A 2D sheet of In2SSe2 (space group Cm) (1 monolayer) was studied in HSE06@PBE, where its calculated energy gap equals 1.64 eV.

A sheet of Sb2S3 (space group C2/m) (2 layers) was studied in HSE06@PBE, where its calculated energy gap equals 1.66 eV. In experiments on bulk Sb2S3 (orthorhombic stibnite, Pnma), the band gap is 1.7 eV (single crystal, optical absorption).

A thin film exposing the (110) face of CuInAl (ca. 9 Å thick) was studied in DFT (PBEsol), where its calculated energy gap equals 0.00 eV.

Within DFT (PBE), alpha-Ga2O3 (space group R-3c) is found to have a calculated energy gap of 2.65 eV. When Ga2O3 (R-3c) is measured, the band gap is 5.1 eV (α, corundum).

ordered Cd0.25Hg0.75Se (space group P-43m) was studied in DFT (LDA), where its calculated energy gap equals 0.00 eV.

ordered W0.5Mo0.5S2 (space group Pmma) was studied in PBE0@PBE, where its calculated energy gap equals 2.04 eV. Experimentally, W0.5Mo0.5S2 (alloy, P63/mmc) has a band gap of 1.4 eV (photoluminescence at ambient conditions).

Within DFT (r2SCAN), the (010) surface of Na3In2CoO6 (space group C2/m) (14.1 Å film) is found to have a calculated energy gap of 1.18 eV.

Within DFT (r2SCAN), HfPtS2Se2 (space group Imm2) is found to have a calculated energy gap of 0.57 eV.

Within DFT (PBE), Ir2ZnSi2 (space group P-3m1) is found to have a calculated energy gap of 0.00 eV.

The (100) surface plane of TiWO5 (space group Pmn21) (9.5 Å thick film) was studied in HSE03, where its calculated energy gap equals 2.19 eV.

Within HSE06@PBE, Na6ZnSe4 (space group P63mc) is found to have a calculated energy gap of 2.61 eV. In experiments on Na6ZnSe4 (P63mc), the band gap is 3.0 eV (powder, diffuse reflectance).

The (010) surface plane of ordered PbS0.5Se0.5 (space group C2/m) (8.4 Å thick film) was studied in HSE06@PBE, where its calculated energy gap equals 1.68 eV. As measured, bulk PbS0.5Se0.5 (alloy, Fm-3m) has a band gap of 0.33 eV (300 K).

InAl2N3 (space group R3) was studied in DFT (LDA), where its calculated energy gap equals 1.84 eV.

Within vdW-DF-cx, AgCuIn4 (space group I422) is found to have a calculated energy gap of 0.00 eV.

Within DFT (PBE), the (110) surface plane of zinc-blende Si0.5Ge0.5 (21.8-Å-thick slab passivated with hydrogen) is found to have a calculated energy gap of 0.80 eV. In the lab, Si0.5Ge0.5 (alloy, amorphous) shows an optical gap of 1.43 eV (film, hydrogenated a-Si,Ge:H, about 50 at.% Ge, magnetron sputtered, Tauc plot).

Within DFT (r2SCAN), Sr2MgIn3Ag2 (space group I4mm) is found to have a calculated energy gap of 0.00 eV.